First-principles data

With DFT-PBE, we obtain for Sr2RuNbO6 (P4/mmm) (-0.8% biaxial strain in the (110) plane) a calculated band gap of 0.0 eV. Calculations on Zr$_{2}$AlC MAX phase (P6$_{3}$/mmc) (under 3 GPa pressure) with PET-OMAD-S (machine-learned potential) yield a volume of 16 Å³/atom. Calculations on K (Im-3m) with DFT (LDA) yield a density of states within about 0.2 eV of the Fermi level of 0.711 states/eV per atom and a mean Fermi velocity of 8.222 10⁵ m/s. With DFT (r2SCAN), we obtain for CuZr (Cm) (uniaxial strain ∥ [100]: +1.6%) a calculated band gap of 0.0 eV. Calculations on PtRu2Ni (P-6m2) with DFT-PBE yield a resistivity times mean free path, ρλ (in the basal plane) of 6.362 10⁻¹⁶ Ω m² and a resistivity times mean free path, ρλ (along c) of 7.753 10⁻¹⁶ Ω m². With SevenNet-0+D3(BJ) (machine-learned potential), we obtain for NaMgAs (P4/nmm) ((001) in-plane biaxial strain of -1.2%) an energy relative to the unstrained cell of 1.221 meV/atom and a mean in-plane stress, positive in tension of -0.755 GPa. With DFT-PBEsol, we obtain for SnGe (Imm2) (uniaxial strain ∥ [010]: +1.2%) a volume of 29 Å³/atom. Calculations on AlB$_{4}$N$_{5}$ (R3m) with DFT (r2SCAN) yield a lattice constant a of 2.672 Å, a lattice constant c of 32.86 Å, a density of 3.440 g/cm³ and a mean distance to the nearest neighbour of 1.569 Å. With DFT (r2SCAN), we obtain for a 2D slab of SnHgBi$_{4}$Te$_{8}$ (remark: doubtful) an electron affinity of 5.0 eV. With GFN1-xTB (tight binding), we obtain for SiSn (Fmmm) ((010) in-plane biaxial strain of -1.2%) (remark: doubtful: it relaxed to a cell whose proportions differ from the given one's by over 8%) an energy relative to the unstrained cell of 2.220 meV/atom and a mean in-plane stress, positive in tension of -1.008 GPa. As measured, Ba2MnMoO6 (Fm-3m) has a volume of 13.62 Å³/atom (diffraction). With PBE+U, we obtain for double perovskite Ba$_{2}$MnMoO$_{6}$ a volume of 14 Å³/atom. Experimentally, ZnO (P63mc) has a band gap of 3.37 eV (300 K). Calculations on zincite (ZnO) with GW (G0W0@PBE) yield a calculated smallest direct gap of 1.930 eV. When unstrained ZrO2 (P21/c) is measured, the band gap is 5.5 eV. Calculations on monoclinic ZrO$_{2}$ (-2.25% (010) biaxial strain, out-of-plane dimension fixed) with HSE06@PBE yield a calculated band gap of 5.9 eV. With PBE+D3(BJ), we obtain for Sb$_{2}$S$_{3}$ (R-3m) (-1.5% (0001) biaxial strain, out-of-plane dimension fixed) a mean distance to the nearest neighbour of 2.690 Å, a shortest distance from S to its first shell of neighbours of 2.650 Å and a longest distance from S to its first shell of neighbours of 2.854 Å. Calculations on Ba$_{3}$PbTi$_{2}$O$_{9}$ (P4mm) (under 15 GPa pressure) with DFT-PBEsol yield an electron effective mass of 0.33 m_e. Calculations on CoCu (P-6m2) with DFT-PBE yield a lowest optical phonon at the zone centre (negative if imaginary) of 114.4 cm⁻¹. Calculations on RuNiSi4 (R-3m) with PET-OMat-S (machine-learned potential) yield a shear modulus (Hill average) of 31.95 GPa, a Young's modulus (Hill average) of 89.50 GPa, an elastic constant C11 of 185.3 GPa, an elastic constant C12 of 132.1 GPa, an elastic constant C13 of 123.9 GPa and an elastic constant C33 of 226.4 GPa. Calculations on Cd$_{3}$HgSTe$_{3}$ (Pm) (+1% (100) biaxial strain, out-of-plane dimension fixed) with DFT-PBEsol yield a mean distance to the nearest neighbour of 2.680 Å, a shortest distance from S to its first shell of neighbours of 2.533 Å and a longest distance from S to its first shell of neighbours of 2.667 Å. With DFT (r2SCAN), we obtain for GeSc$_{2}$Se$_{2}$Te$_{2}$ (I-4m2) (+2% (001) biaxial strain, out-of-plane dimension fixed) an electron effective mass of 0.54 m_e. With DFT-PBE, we obtain for HfZrTiN$_{3}$ (P3m1) (+2.25% (0001) biaxial strain, out-of-plane dimension fixed) a density of states within about 0.2 eV of the Fermi level of 0.366 states/eV per atom. With rev-vdW-DF2, we obtain for PtPdSi (F-43m) a lowest optical phonon at the zone centre (negative if imaginary) of 173.6 cm⁻¹. Calculations on Ta$_{2}$Nb$_{3}$C$_{2}$N$_{3}$ (Amm2) with DFT-PBEsol yield a density of states within about 0.2 eV of the Fermi level of 0.494 states/eV per atom. With DFT-PBE, we obtain for HfZr (P-6m2) a volume of 23 Å³/atom. With DFT (r2SCAN), we obtain for InAlO$_{3}$ (C2/m) (remark: doubtful: it includes the strain energy of another functional's geometry) a formation energy of -2.5 eV/atom. Calculations on SnGeS$_{2}$Se$_{2}$ (Pm) with PET-OMAD-S+D3(BJ) (machine-learned potential) (remark: without LO-TO splitting) yield a highest zone-center phonon of 327 cm-1. With DFT-PBEsol, we obtain for Cd$_{4}$S$_{3}$Se (Pm) a hole mass (harmonic mean over directions) of 0.274 m_e. Measurements on BiMnO3 (monoclinic distorted perovskite, C2/c) find a saturation moment per atom of 0.784 μB (magnetization). Calculations on BiMnO$_{3}$ (R3c) with vdW-DF-C09 yield a magnetic moment of 0.8 μB/atom. With DFT-PBEsol, we obtain for HfTi3O8 (Cm) (-2.4% biaxial strain in the (001) plane) (remark: doubtful) an electron effective mass of 2.18 m_e. Calculations on MoAl2 (I4/mmm) with revPBE (remark: without LO-TO splitting) yield a highest zone-center phonon of 303 cm-1. Calculations on Ge$_{2}$Al$_{2}$O$_{5}$ (P-3m1) with DFT (r2SCAN) (remark: doubtful: it includes the strain energy of another functional's geometry) yield a formation energy of -1.8 eV/atom. In the lab, Cd0.4Zn0.6O (alloy, wurtzite, P63mc) shows an optical gap of 2.95 eV (direct, electrodeposited polycrystalline film, optical transmission). With DFT-PBEsol, we obtain for Cd$_{2}$Zn$_{3}$O$_{5}$ (Imm2) (remark: doubtful: the gap is so narrow that the bands may be crossed or inverted) a calculated band gap of 0.1 eV. With DFT (r2SCAN), we obtain for Cu$_{3}$GaN (Pm-3m) (under 7.5 GPa pressure) a volume of 12 Å³/atom.